Computed values

DFT-HSE06 gives MoWCr$_{2}$C$_{4}$ [No. 25] an electronic density of states near the Fermi level (within about 0.4 eV) of 0.190 states/eV per atom.
OFR2 predicts that Ir$_{\mathrm{Ni}}$ in hcp Ni [No. 194] (doped with 6.25% iridium) has an electronic density of states near the Fermi level (within about 0.4 eV) of 1.581 states/eV per atom, a spin polarisation in the vicinity of the Fermi level of -61.27 %, a net spin magnetic moment per cell of 10.22 μ_B and a highest spin moment of any atom of 0.710 μ_B.
HSE12s gives TiNb2WAl12 [Cmm2] an electronic density of states near the Fermi level (within about 0.4 eV) of 0.145 states/eV per atom.
v2-sregTM predicts that neutral v$_{\mathrm{Ag}}$ (site 1 of 6) in Al$_{5}$Ag$_{6}$ [No. 8] (33-atom supercell) has an electronic density of states near the Fermi level (within about 0.4 eV) of 0.323 states/eV per atom.
DFT-HSE06 gives HfTe$_{3}$ [No. 11] an electronic density of states near the Fermi level (within about 0.4 eV) of 0.239 states/eV per atom.
DFT-PBEsol predicts that neutral v$_{\mathrm{Hf}}$ in Hf$_{4}$N$_{5}$ [No. 87] (36-atom supercell) has an electronic density of states near the Fermi level (within about 0.4 eV) of 0.009 states/eV per atom.
DFT-r2SCAN predicts that Na substituting for Sr in Sr2MgRhO6 [R-3] (1 in 6) (remark: not the ground state) has an electronic density of states near the Fermi level (within about 0.4 eV) of 0.339 states/eV per atom, a spin polarisation in the vicinity of the Fermi level of -40.21 %, a net spin magnetic moment per cell of 9.996 μ_B and a highest spin moment of any atom of 1.338 μ_B.
DFT-HSE06 predicts that BiInSc$_{4}$O [No. 11] has an electronic density of states near the Fermi level (within about 0.4 eV) of 0.622 states/eV per atom.
DFT-PBEsol gives CuCo$_{4}$Se$_{8}$ [No. 216] an electronic density of states near the Fermi level (within about 0.4 eV) of 0.542 states/eV per atom, a shear modulus (VRH average) of 19.97 GPa, a Young's modulus (Voigt–Reuss–Hill average) of 54.60 GPa, an elastic constant C$_{11}$ of 98.98 GPa, an elastic constant C$_{12}$ of 53.43 GPa and an elastic constant C$_{44}$ of 18.29 GPa.
DFT-PBEsol gives neutral B$_{\mathrm{i}}$ in In$_{3}$AuCa$_{3}$Ge$_{2}$ [No. 157] (27-atom supercell) an electronic density of states near the Fermi level (within about 0.4 eV) of 0.324 states/eV per atom.
r²SCAN+D3(BJ)-ATM+SOC gives GaCu$_{4}$Ge [No. 12] an electronic density of states near the Fermi level (within about 0.4 eV) of 0.218 states/eV per atom.
DFT (LDA) gives PdHfSi [No. 157] an electronic density of states near the Fermi level (within about 0.4 eV) of 0.441 states/eV per atom.
DFT-PBEsol predicts that Co substituting for Fe in Yb2FeS4 [I41/amd] (1 in 4) has an electronic density of states near the Fermi level (within about 0.4 eV) of 3.046 states/eV per atom, a spin polarisation in the vicinity of the Fermi level of 30.61 %, a net spin magnetic moment per cell of 13.9 μ_B and a highest spin moment of any atom of 3.266 μ_B.
BLYP predicts that Nb$_{\mathrm{Ta}}$ in TaTi$_{3}$C$_{2}$N$_{2}$ [No. 166] (1 out of 4) has an electronic density of states near the Fermi level (within about 0.4 eV) of 0.391 states/eV per atom.
DFT-PBEsol gives orthorhombic WP$_{2}$ an electronic density of states near the Fermi level (within about 0.4 eV) of 0.185 states/eV per atom.
DFT-r2SCAN gives Ge$_{\mathrm{Sb}}$ in Pd$_{6}$Y$_{2}$Sb$_{3}$ [No. 157] (1 out of 9) an electronic density of states near the Fermi level (within about 0.4 eV) of 0.406 states/eV per atom.
r²SCAN+SOC predicts that Ge$_{2}$SbSe$_{3}$ [No. 11] has an electronic density of states near the Fermi level (within about 0.4 eV) of 0.200 states/eV per atom.
DFT-HSE06 gives NbSi$_{7}$C$_{8}$ [No. 115] an electronic density of states near the Fermi level (within about 0.4 eV) of 0.221 states/eV per atom.
Measurements on Cr2CuO4 (Fddd) find an ordered moment of 2.61 μB (for Cr, 2 K, neutron powder diffraction). optB86b-vdW gives Cr$_{2}$CuO$_{4}$ [No. 227] an electronic density of states near the Fermi level (within about 0.4 eV) of 0.562 states/eV per atom, a spin polarisation in the vicinity of the Fermi level of 97.97 % and a highest spin moment of any atom of 2.580 μ_B.
DFT-PBEsol gives ZrCoCu2 [I4/mmm] an electronic density of states near the Fermi level (within about 0.4 eV) of 0.353 states/eV per atom.
BEEF-vdW predicts that Mg$_{2}$BaLi$_{2}$Si$_{2}$ [No. 166] has an electronic density of states near the Fermi level (within about 0.4 eV) of 0.158 states/eV per atom.
DFT-PBEsol predicts that Na substituting for Hf in HfZrV4 [F-43m] (1 in 4) has an electronic density of states near the Fermi level (within about 0.4 eV) of 1.494 states/eV per atom.
DFT-r2SCAN predicts that Ni3Al2 [Fdd2] has an electronic density of states near the Fermi level (within about 0.4 eV) of 0.606 states/eV per atom.
DFT-r2SCAN predicts that NiMn$_{2}$As [No. 216] has an electronic density of states near the Fermi level (within about 0.4 eV) of 0.496 states/eV per atom, a spin polarisation in the vicinity of the Fermi level of 37.53 % and a highest spin moment of any atom of 3.350 μ_B.
rev-vdW-DF2 predicts that Ti$_{2}$WNbC$_{4}$ [No. 166] has an electronic density of states near the Fermi level (within about 0.4 eV) of 0.352 states/eV per atom.
DFT (LDA) predicts that a neutral Ni-on-In antisite in NiAgIn4 [P4/mmm] (24-atom cell) has an electronic density of states near the Fermi level (within about 0.4 eV) of 0.495 states/eV per atom.
DFT-HSE06 predicts that Ni$_{7}$Nb [No. 187] has an electronic density of states near the Fermi level (within about 0.4 eV) of 0.702 states/eV per atom.
DFT-r2SCAN predicts that In substituting for Zn in RuZn6 [Fm-3m] (1 in 24) has an electronic density of states near the Fermi level (within about 0.4 eV) of 0.349 states/eV per atom.
MS-PBEl gives neutral Va$_{\mathrm{Ni}}$ in NiV [No. 129] (32-atom supercell) an electronic density of states near the Fermi level (within about 0.4 eV) of 0.906 states/eV per atom.
r²SCAN+SOC predicts that Sb substituting for Al (site 1 of 2) in D022 NbAl3 [I4/mmm] (1 in 27) has an electronic density of states near the Fermi level (within about 0.4 eV) of 0.226 states/eV per atom.
DFT (LDA) predicts that B2 RuV [No. 221] has an electronic density of states near the Fermi level (within about 0.4 eV) of 1.631 states/eV per atom.
DFT-r2SCAN predicts that neutral v$_{\mathrm{Mg}}$ (site 4 of 5) in Mg$_{15}$Si [No. 187] (48-atom supercell) has an electronic density of states near the Fermi level (within about 0.4 eV) of 0.368 states/eV per atom.